{"formula": "ordered In0.4Al0.6P0.8As0.2", "sg": "R3m, No. 160", "xc": "DFT-HSE06", "volume per atom [Å3/atom]": 23.0}
{"formula": "Ta3Tl", "sg": "P4/mmm", "case": "at 1.5 GPa", "xc": "DFT-PBEsol", "density of states within about 0.2 eV of the Fermi energy [states/eV per atom]": 0.517, "⟨vF⟩ [10⁵ m/s]": 3.770}
{"formula": "ordered Cd0.25Zn0.5Hg0.25Se0.25Te0.75", "sg": "Cm, No. 8", "xc": "DFT-PBEsol", "remark": "doubtful: the gap is so narrow that the bands may be inverted", "directionally averaged hole effective mass (harmonic mean) [m_e]": 0.077}
{"formula": "IrLaCa", "sg": "P3m1, No. 156", "xc": "DFT-r2SCAN", "volume per atom [Å3/atom]": 33.3}
{"formula": "PdSr2H4", "sg": "I4/mmm, No. 139", "xc": "DFT-PBEsol", "theoretical bandgap energy [eV]": 0.98}
{"formula": "ZnPd3Al2", "sg": "P4/mmm, No. 123", "xc": "DFT-r2SCAN", "mass per unit volume [g/cc]": 8.601, "average nearest-neighbor distance ⟨dNN⟩ [angstrom]": 2.618, "lattice parameter a [angstrom]": 3.044, "unit-cell edge length c [angstrom]": 9.138, "average of the 14 shortest interatomic distances from the Al site [angstrom]": 2.806}
{"formula": "GaInSc2LuN5", "sg": "Imm2, No. 44", "xc": "DFT-r2SCAN", "theoretical bandgap energy [eV]": 1.53}
{"formula": "YSeI", "sg": "Pmmn", "case": "on the lattice of YSI", "xc": "r2SCAN+D3(BJ)", "lowest q = 0 optical phonon frequency ν_opt (minus sign if imaginary) [cm^-1]": 38.54}
{"formula": "Au2GeSe3", "sg": "Imm2, No. 44", "xc": "DFT-HSE06", "density of states within about 0.2 eV of the Fermi energy [states/eV per atom]": 0.123}
{"formula": "ordered Sc0.5In0.25Al0.25N", "sg": "C2/m, No. 12", "case": "-1.6% uniaxial strain along [100]", "xc": "PET-MAD-S 1.6 (machine-learned potential)", "energy relative to the unstrained structure [meV/atom]": 3.483, "axial stress under uniaxial loading (tensile positive) [GPa]": -6.378}
{"formula": "MoZrTa2Si2", "sg": "Fmm2", "xc": "DFT (LDA)", "volume per atom [Å3/atom]": 15.8}
{"formula": "Al3BP3As", "sg": "Pmm2", "case": "-1.5% biaxial strain in the (001) plane", "xc": "DFT-PBEsol", "remark": "doubtful", "static relative permittivity": 11.5}
{"formula": "Al3NiRu2", "sg": "P-3m1, No. 164", "case": "at 5 GPa", "xc": "DFT-r2SCAN", "volume per atom [Å3/atom]": 12.4}
{"formula": "ZnBaGe", "sg": "P6_3/mmc, No. 194", "case": "+0.8% biaxial strain in the (0001) plane", "xc": "DFT-r2SCAN", "lowest q = 0 optical phonon frequency ν_opt (minus sign if imaginary) [cm^-1]": 65.40}
{"formula": "AuPtRhMg", "sg": "Pmmm, No. 47", "xc": "DFT-r2SCAN", "volume per atom [Å3/atom]": 15.5}
{"formula": "SnZnAu2S3Te", "sg": "Cm, No. 8", "xc": "DFT-HSE06", "remark": "doubtful", "theoretical bandgap energy [eV]": 0.30}
{"formula": "CuNiZrSi2", "sg": "I-4m2, No. 119", "xc": "AM05", "ΔHf [eV/atom]": -0.77}
{"formula": "D019 SnNi3", "xc": "DFT-HSE06", "remark": "doubtful: it includes the strain energy of another functional's geometry", "ΔHf [eV/atom]": -0.16, "expt.": "formation enthalpy -93.8 kJ/mol (LT, 298 K)"}
{"formula": "Pb3Sn3S2Se4", "sg": "C2, No. 5", "case": "+1% biaxial strain in the (010) plane", "xc": "r2SCAN+SOC", "energy relative to the unstrained structure [meV/atom]": 1.579, "mean in-plane stress σ∥ (positive = tensile) [GPa]": 0.890}
{"formula": "CaSrP", "sg": "P2/m, No. 10", "xc": "HISS", "theoretical bandgap energy [eV]": 0.00}
{"formula": "niobium(IV) selenide", "sg": "P6_3/mmc, No. 194", "xc": "optB86b-vdW", "theoretical bandgap energy [eV]": 0.00, "expt.": "NbSe2 (P-6m2): band gap 0 eV (a metal, no gap)"}
{"formula": "lithium hexafluoroniobate", "sg": "Fm-3m, No. 225", "xc": "DFT-PBEsol", "static relative permittivity": 5.9}
{"formula": "AlGa2BAs4", "sg": "P-42m, No. 111", "xc": "PET-OMat-S (machine-learned potential)", "elastic constant C44 [GPa]": 56.61, "Poisson's ratio (Voigt–Reuss–Hill average)": 0.239, "empirical Vickers hardness estimate [GPa]": 7.020, "longitudinal acoustic velocity (polycrystalline average) [km/s]": 5.358, "S-wave velocity of the polycrystalline material [km/s]": 3.139, "θD^el [K]": 375.7}
{"formula": "ZnCdMgS3", "sg": "P3m1, No. 156", "case": "-1.2% biaxial strain in the (0001) plane", "xc": "MACE-MPA-0 (machine-learned potential)", "energy relative to the unstrained structure [meV/atom]": 2.206, "mean in-plane stress σ∥ (positive = tensile) [GPa]": -1.289}